Nb3In intermetallic (space group P4/mmm) by optB88-vdW -> volume 19.1 Å³ per atom; vs lab value: Nb3In (Pm-3n): volume 18.64 Å³/atom (diffraction)